Simulation summary

crystal & space group & system & functional & remark & volume [Å³ per atom] & expt. \\
\hline
AuPd$_3$Y$_2$ & P4mm & - & HSE & - & 19.6 & - \\
Mo$_5$Si$_2$V & P-4m2 & - & r²SCAN & - & 14.3 & - \\
MoP$_2$ & Cmc2$_1$ & - & r²SCAN & - & 14.8 & - \\
C$_3$H$_5$N$_9$ & P-1 & -1% biaxial strain in the (001) plane & rVV10 & - & 9.6 & unstrained C3H5N9 (P-1): volume 9.92 Å³/atom (150 K, diffraction) \\
InSn$_3$ & I-42d & - & MACE-MPA-0 (machine-learned potential) & - & 28.3 & - \\
AlB$_8$InP$_6$Sb$_4$ & Pm & - & r²SCAN & - & 16.4 & - \\
SrTiO3 & P4mm & - & rigid-ion Morse (force field) & doubtful & 12.1 & SrTiO3 (Pm-3m): volume 11.85 Å³/atom (diffraction) \\
Bi$_3$Se$_4$ & R-3m & at 0.5 GPa & GFN1-xTB (tight binding) & doubtful: it relaxed to a cell whose proportions differ from the given one's by over 8% & 25.6 & Bi3Se4 (R-3m) at ambient pressure: volume 29.67 Å³/atom (diffraction) \\
Pb₃CdBi & P2₁/m & - & BEEF-vdW & - & 32.2 & - \\
Au$_4$Hf & I4/mmm & - & r2SCAN+D3(BJ)+SOC & - & 17.7 & - \\
C$_2$N$_2$Te$_2$Zn & C2/m & at 0.5 GPa & PET-OMAD-S+D3(BJ) (machine-learned potential) & - & 20.3 & - \\
tetragonal CuO$_2$Sr & - & -0.75% uniaxial strain along [001] & HSE & - & 13.1 & - \\
Ba$_5$In$_8$La$_2$Sr & I4/mmm & - & PET-MAD-S 1.6 (machine-learned potential) & - & 35.9 & - \\
NaSbTe$_2$ & Amm2 & P1 order with 50% unlike pairs & PET-OMat-S (machine-learned potential) & - & 32.2 & - \\
Co$_3$IrNi$_3$ & R3m & - & SevenNet-0 (machine-learned potential) & - & 11.7 & - \\
InAlPAs & P3m1 & - & r²SCAN & - & 24.2 & - \\